La2Sc4InGaN8 [#65] was studied in PBEsol, where its calculated bandgap energy equals 0.0 eV.
dolomite-type MgCdC2O6 was studied in HSE06@PBE, where its calculated bandgap energy equals 5.3 eV.
Within WC, VNbSiN [#160] (pressure: 4.5 GPa) is found to have a calculated bandgap energy of 0.0 eV.
Within WC, a sheet of BiSbSe2Te (+4% uniaxial strain along a shortest lattice vector) is found to have a calculated bandgap energy of 0.6 eV.
Ni4GaAl3 [P4/mmm] was studied in TPSS, where its calculated bandgap energy equals 0.0 eV.
Within HSE06, Ga5Al3P4As4 [#8] is found to have a calculated bandgap energy of 2.0 eV.
Within HSE06@PBE, CdZnSeTe [#160] (+0.8% (0001) biaxial strain) is found to have a calculated bandgap energy of 1.4 eV.
Within PBE, RuAl2 [I4/mmm] (+2% uniaxial strain along [100]) is found to have a calculated bandgap energy of 0.0 eV. Experimentally, unstrained RuAl2 (Fddd) has a band gap of 0.3 eV (polycrystal, 95% dense, Arrhenius fit of resistivity above 500 K).
Within PBE, SnGeO4 [Cmmm] (+1.5% uniaxial strain along [001]) is found to have a calculated bandgap energy of 0.0 eV.
Within LDA, ordered Mg0.5Zn0.5O [#26] (-0.8% axial strain in the [100] direction) is found to have a calculated bandgap energy of 2.0 eV. Measurements on Mg0.5Zn0.5O (alloy, P63mc) find a band gap of 4.5 eV (film).
Within PBE, a two-dimensional structure of Ti2Sn2WSe10 is found to have a calculated bandgap energy of 0.0 eV.
vacancy-ordered double perovskite Cs2SnCl6 [#225] was studied in HSEsol, where its calculated bandgap energy equals 3.9 eV. When it is measured, the band gap is 3.9 eV (vacancy-ordered double perovskite).